Simulation summary

r2SCAN+rVV10 predicts that monoclinic C₁₂H₈Br₂N₂O₂ [P2₁/c] has an energy separation between the two highest valence bands of 0.00 eV.
DFT (r2SCAN) gives orthorhombic Ga₂RhBa [Cmcm] an average volume per atom of 23.1 Å^3/atom.
DFT (r2SCAN) gives triclinic tribarium tungstate [P1̄] a principal EFG component Vzz at the W site of 4.91 ×10²¹ V/m² and a quadrupole asymmetry parameter for tungsten of 0.33.
DFT (r2SCAN) gives orthorhombic CuRhNiHf [Pmmm] an Im ε_inter at ħω = 0.5 eV of 4.1, an Im ε_inter at ħω = 0.75 eV of 7.1, an Im ε_inter at ħω = 1 eV of 14, an Im ε_inter at ħω = 1.25 eV of 20, an Im ε_inter at ħω = 1.5 eV of 32 and an Im ε_inter at ħω = 2 eV of 44.
hybrid DFT (HSE06) gives hexagonal ZnBaOSe [P6₃mc] a calculated minimum direct energy gap of 3.07 eV, a calculated band-gap energy (incl. SOC) of 2.95 eV and a calculated smallest direct gap including spin–orbit coupling (SOC) of 2.95 eV.
r2SCAN+rVV10 gives triclinic C₂₄H₄₀O₆ [P1̄] an effective mass of electrons (11° from the normal to the a–c plane) of 3.4 m_0, an electron effective mass at 15° from the a axis of 9.2 m_0 and a me* at 15° from the ab-plane normal of 21 m_0.
r2SCAN+U shifted to the HSE06 gap gives trigonal Ru₂NiBa₃O₉ [P3̄m1] a calculated E_onset − Eg of 0.18 eV, an absorption threshold for vertical transitions at α = 10 μm⁻¹ of 2.76 eV, an absorption coefficient at 589 nm from direct transitions of 0.00 per μm and an ideal solar cell efficiency for a 0.5 μm thick absorber with direct absorption only of 9.2 %.
r2SCAN+U shifted to the HSE06 gap gives K2NaCrF6 [Fm-3m] a static index of refraction (electronic only) of 1.45, an ε∞ of 2.09, a n(589 nm) of 1.45, an Abbe value of 87, an absorption threshold for vertical transitions at α = 1 μm⁻¹ of 8.62 eV and a calculated E_onset − Eg of 2.72 eV.
hybrid DFT (HSE06) predicts that tetragonal Ni₂TiMgSb₂ [I4̄2d] has a calculated energy band gap of 0.54 eV. When Ni2TiMgSb2 (alloy, F-43m) is measured, the band gap is 0.22 eV (thermal activation of electrical conductivity).
DFT (r2SCAN) gives monoclinic CuBi₃S₅ [C2/m] an elastic constant C44 of 6.6 GPa, an elastic constant C55 of 21.2 GPa, an elastic constant C66 of 23.6 GPa, an elastic constant C15 of 7.8 GPa, an elastic constant C25 of 6.0 GPa and an elastic constant C35 of 16.1 GPa.
DFT (r2SCAN) gives orthorhombic Bi₃Pd₁₃ [Amm2] an electron occupation of the 4d subshell per palladium atom of 9.4, an occupied Pd 4d band center relative to the Fermi level of -2.55 eV, an electron occupation of the 6s subshell per bismuth atom of 1.7, an occupied Bi 6s band center relative to the Fermi level of -11.37 eV, an electron occupation of the 6p subshell per bismuth atom of 2.9 and an occupied Bi 6p band center relative to the Fermi level of -4.49 eV.
r2SCAN+rVV10 gives triclinic Li₂Sb₄S₇ [P1̄] a hull distance of 37 meV atom⁻¹, an atomization energy per atom of 3.34 eV/atom, a crystallographic density Dx of 3.91 g/cm^3 and a formation energy with SOC of -0.565 eV/atom.
DFT (r2SCAN) predicts that monoclinic IrCo [Cm] has a total magnetic moment per atom of 1.20 μB per atom.
DFT (r2SCAN) gives cubic GaAuPdMg [F4̄3m] an Im ε_inter at ħω = 0.5 eV of 58, an Im ε_inter at ħω = 0.75 eV of 24, an Im ε_inter at ħω = 1 eV of 7.9, an Im ε_inter at ħω = 1.25 eV of 4.0, an Im ε_inter at ħω = 1.5 eV of 2.3 and an Im ε_inter at ħω = 2 eV of 1.8.
DFT (r2SCAN) predicts that Ti5MoCo4 [P4/mmm] has a total magnetic moment per atom of 0.30 μB per atom.
DFT (r2SCAN) predicts that Sr4PtZr3O12 [P-1] has an average Bader charge of Sr of 1.62 e, an average Bader charge of Pt of 1.63 e, an average Bader charge of Zr of 2.63 e and an average Bader charge of O of -1.34 e.
DFT (r2SCAN) predicts that cubic InRu₆La₁₂ [Im3̄] has a reflectance at a wavelength of 450 nm of 55 %, a reflectance at a wavelength of 550 nm of 57 %, a reflectance at a wavelength of 633 nm of 61 % and a reflectance at a wavelength of 650 nm of 61 %.
DFT (r2SCAN) predicts that K2S3O6 [Pnma] has a conduction-band effective mass of 5.40 m_0.
DFT (r2SCAN) gives tetragonal W₅As₄ [I4/m] a lightness in the CIE L*a*b* color space of 76, a redness (a*) of 3, a color parameter b* of 6 and a C* value in CIELAB color space of 7.
hybrid DFT (HSE06) predicts that Ag2PdF8 [P21/c] has a magnitude of the largest Ag magnetic moment within atomic spheres of 0.59 μ_B and a magnitude of the largest F magnetic moment within atomic spheres of 0.19 μ_B.
r2SCAN + spin-orbit coupling gives orthorhombic TlNa₃At₄ [Cmmm] a spin splitting ΔEVB of 0.00 meV, a k-linear spin-splitting coefficient of the valence band of 0.00 eV Å, a conduction-electron spin splitting of 0.00 meV and a coefficient α of the linear-in-k spin splitting in the conduction band of 0.00 eV Å.
DFT (r2SCAN) gives Ba4Rh3ZrO12 [R-3m] a principal EFG component Vzz at the Zr site of 1.70 ×10²¹ V/m², a quadrupole asymmetry parameter for zirconium of 0.00, a magnitude of e²qQ/h at the Zr site of 7.25 MHz and a highest ν_NQR(Zr) of 2.18 MHz.
DFT (r2SCAN) gives orthorhombic Zn₅Co [Cmmm] an average Bader volume of Co of 13.1 Å³ and an average Bader volume of Zn of 13.1 Å³.
DFT (r2SCAN) gives orthorhombic Pt₃RuNi₂ [Cmmm] a closest Ni–Pt contact distance of 2.63 angstrom and a minimum Ru–Ru interatomic distance of 2.63 angstrom.